Computed values

Ca2TeS [R-3m] | r2SCAN+rVV10 | modulus of elasticity in shear: 34 GPa | Young's modulus (Y): 84 GPa
Ba4As2Te [I-42d], (100) surface | RPBE | NH adsorption energy (RPBE): 0.84 eV
Pt7Ni2 (0001) surface [P-31m, #162], slab: large | RPBE | ΔE_H (RPBE): -0.11 eV | ΔE_S (RPBE): -0.86 eV | DFT-RPBE ΔΔE_ads(H − S): 0.74 eV
CsTa9Mo6N18 [P-62m] | r2SCAN+rVV10 | ΔE_f: -0.98 eV/atom
Sr5Al5Ge [P-6m2] | r2SCAN+rVV10 | elongation of the Wulff polyhedron: 1 | Wulff shape flatness: 1.13 | percentage of total facet area from the dominant form in the equilibrium morphology: 26 % | weighted surface energy of the Wulff shape: 0.80 J m⁻² | formation energy of a 5-nanometer particle: -0.198 eV/atom | sphericity of the Wulff shape: 0.95
ScCu2As2 [P-3m1] | r2SCAN+rVV10 | V/N: 16.9 A^3/atom
CdCO3·H2O [C2/c, #15] | HSE06 | calculated direct band gap: 4.79 eV
LaGaC6 [P6/mmm] | r2SCAN+D4 | ΔE_f: -0.23 eV/atom
Bi7NdLa7IO32 [P1, #1] | r2SCAN | V/N: 14.8 A^3/atom
Sn22FeSbO48 [Cmm2, #35] | r2SCAN | bulk modulus K: 206 GPa
GaNa3SiO5 [Pna21, #33] | HSE06 | calculated band gap: 4.70 eV
Sr4GeTe2 (211) surface [I-42d, #122] | r2SCAN (remark: may be polar) | surface energy per unit area: 0.57 J m⁻²
NiVTcO7 [P-3] | r2SCAN+U+rVV10 | net magnetization: 0.00 μ_B/atom
SnGa6IO13F3 [Cm, #8] | optB86b-vdW | ΔE_f: -1.72 eV/atom
DyNaO2 [C2/c, #15] | r2SCAN+rVV10 | CB to CB+1 separation ΔE at the CBM k-point: 0.11 eV | minimum VB1–VB2 splitting over states near the VBM: 0.00 eV | m_h* along the lightest direction: 2.89 m0 | highest hole effective mass in any crystal direction: 6.02 m0 | splitting between the spin-up and spin-down valence band maxima: 0.00 eV | vertical energy spacing from the valence band edge to the next band below: 0.00 eV
ReSc2Si2 [P4/mbm, #127] | r2SCAN, for its lowest face | surface formation energy per unit area: 1.97 J m⁻² | work function Φ: 4.15 eV
ZrGa2LaCa2Si2BO14 [C2, #5] | HSE06 | V/N: 12.1 A^3/atom
HgAu7 [I4/mmm, #139] | r2SCAN | net magnetization: 0.00 μ_B/atom
ordered Sn0.1Ge0.9 [I-4, #82] | the study of doping limits (r2SCAN, against HSE06's band edges) | p-type doping limit relative to the valence band maximum: -1.54 eV | n-type doping limit below the conduction band minimum: -0.63 eV
RaSnO3 [P63/mmc] | r2SCAN | ΔE_f: -2.37 eV/atom
Cs2InGaF6 [Fm-3m], (111) surface, another cut | r2SCAN+rVV10 (remark: may be polar) | surface energy per unit area: 0.54 J m⁻²
Ba3Fe2O6 [I4/mmm] | r2SCAN+U | bulk modulus K: 105 GPa
LaY2S4 [R-3m] | r2SCAN+rVV10 | ΔE_f: -2.31 eV/atom
Al2Zn3Sr [Cmmm, #65] | r2SCAN | modulus of elasticity in shear: 44 GPa | Young's modulus (Y): 107 GPa
spinel Al2HgS4 | an optimally tuned hybrid (PBE-based, with a spin-orbit correction) | excess of the minimum direct energy gap over E_g as predicted by the optimally tuned hybrid: 0.00 eV
Bi4Ba6O [P4/mnc, #128] | r2SCAN+rVV10 | largest atomic magnetic moment: 0.20 μB | spontaneous magnetization: 0.00 T | magnetic energy difference ΔE = E_other − E_FM (lowest-energy other order): -7 meV per magnetic atom
CdAl2Br8 (cadmium tetrabromoaluminate) [Pc, #7] | HSE06 | calculated band gap: 4.41 eV
MgNb2O6 (magnesium metaniobate) [I41/amd, #141] | HSE06 | calculated band gap: 3.35 eV [experiment: MgNb2O6 (Pbcn): optical gap 4.2 eV (single crystal, 15 K, optical absorption edge)]
MoHgSe2 [P-6m2, #187] | r2SCAN+rVV10 | bulk modulus K: 43 GPa
Cu2MgO4 [I41/a] | HSE06 | calculated direct band gap: 2.12 eV
CrMoNb3SiB2 [Fmm2, #42] | r2SCAN | V/N: 13.0 A^3/atom
HgSe6S2 [C2, #5] | r2SCAN+rVV10 | volumetric mass density: 5.39 g/cm³ | energy relative to competing phases: 117 meV atom⁻¹ | cohesive energy of the solid: 2.51 eV/atom | DOS(E_F): 0.02 per eV per atom